First-principles data

formula, symmetry, case, functional, remark, result, measured
YCuRh2C (yttrium copper rhodium carbide), "P4/mmm, tetragonal", -, r²SCAN, -, average volume per atom 14.2 Å3/atom, -
zinc-blende GaSb, "F-43m, cubic", +1.5% shear strain between [110] and [001], mBJ, -, computed minimum direct band gap 0.747 eV, "unstrained GaSb (cubic, F-43m): band gap 0.7 eV (300 K)"
PbCdS2, Amm2, -, r2SCAN+rVV10+SOC, -, average volume per atom 23.6 Å3/atom, -
rock-salt CaO, Fm-3m, at 12 GPa, r²SCAN, without LO-TO splitting, highest Γ-point phonon frequency 345 cm⁻¹, CaO (Fm-3m) at ambient pressure: highest zone-centre phonon 295 cm⁻¹ (infrared dielectric response)
Hf2GeS4Se2, "Cm, monoclinic", -, r2SCAN+D3(BJ), -, computed band gap 0.58 eV, -
MgAl2SnO6 (magnesium aluminum tin oxide), "R3, rhombohedral", "+1.5% biaxial strain in the (0001) plane, other dimensions held", PBE0-1/3, -, computed minimum direct band gap 6.559 eV, -
Mg6HfO8, Fm-3m, -, r²SCAN, -, lowest q = 0 optical phonon frequency ν_opt (minus sign if imaginary) 154.2 cm⁻¹; mean clamped-ion dielectric constant 3.154; zero-frequency electronic refractive index (directional average) 1.776; double refraction (ne − no) 0.000, -
MnCo2AuN (manganese cobalt gold nitride), "P4/mmm, tetragonal", on the lattice of MnCo2CuN, GGA-PBEsol, -, density of states within about 0.2 eV of the Fermi energy 0.927 states/eV per atom; near-EF spin polarization -19.38 %; largest atomic spin magnetic moment 2.315 μB, -